| formula | space group | case | method | volume [Å3/atom] | lab value |
|---|---|---|---|---|---|
| CaY2Pt2Au | I4mm | - | PBEsol | 21 | - |
| PtK₂Se₂ | Cmc2₁ | - | r2SCAN | 28 | - |
| Rh₃V | R3̄m | - | r2SCAN | 13 | Rh3V (Pm-3m): volume = 13.55 Å³/atom (diffraction) |
| elpasolite InLiK₂F₆ | - | - | PET-MAD-S 1.6 (machine-learned potential) | 14 | - |
| AlBN₂ | R3m | at 1.5 GPa | TM | 8 | - |
| RhSc₆P₂ | P6̄2m | - | optB88-vdW | 19 | - |
| Y4O | Pm-3m | - | PBEsol | 23 | - |
| RhAgCaH₆ | F4̄3m | -0.75% uniaxial strain along [001] | PBEsol | 9 | - |
| GaScAg₂SSe₃ | P1 | - | r2SCAN | 25 | - |
| Au2TeSe | Cmc21 | - | PBEsol | 25 | - |
| SrAg2Ga2 | I4/mmm | - | HSE06 | 22 | - |
| ScNbSn | P4/nmm | - | OFR2 | 21 | - |
| titanium orthosilicate | Cmmm | - | LDA | 9 | - |
| Ga₄Rh₃Ru | P4/mmm | - | revTPSS | 13 | - |
| monoclinic Cu2SiS3 | Cc | +3% biaxial strain in the (001) plane | CHGNet 0.3.0 (machine-learned potential) | 18 | - |
| rubidium cadmium trichloride | P6₃/mmc | -0.75% biaxial strain in the (10-10) plane | r2SCAN | 29 | unstrained RbCdCl3 (Pnma): volume = 26.90 Å³/atom (diffraction) |